DFT results

| formula | symmetry | case | measured | functional | result |
|---|---|---|---|---|---|
| Nb2O5 | #139 | - | Nb2O5 (phase not stated): formation enthalpy = -462.96 kcal/mol (298 K) | DFT-PBE | E_f -2.6 eV/atom |
| bcc Sb | - | - | - | DFT-r2SCAN | N(E) within ~0.4 eV of EF 0.596 states/eV per atom; ΔE (vs. I41/amd phase) 175.0 meV atom⁻¹ |
| Cd3SiGe2N6 | #12 | lattice parameters set to Zn3SiGe2N6 values | - | revTPSS | CBM effective mass 0.23 mₑ |
| BiSbSe3 | - | 2D sheet | - | DFT-PBEsol | E_vac − E_VBM 5.6 eV |
| Ba2BiTaO6 | #123 | at 16 GPa | Ba2BiTaO6 (R-3): band gap = 3.2 eV (film, 40 nm, optical absorption) | revPBE | computed bandgap 0.0 eV |
| CuCl2 | #14 | - | - | PBE+D3(BJ) | N(E) within ~0.2 eV of EF 0.745 states/eV per atom |
| KLiTa2O6 | #146 | - | - | DFT-PBE | E_f -2.7 eV/atom |
| In2Ga2P3As | Pm | - | - | DFT-PBEsol | atomic volume 23 Å3/atom |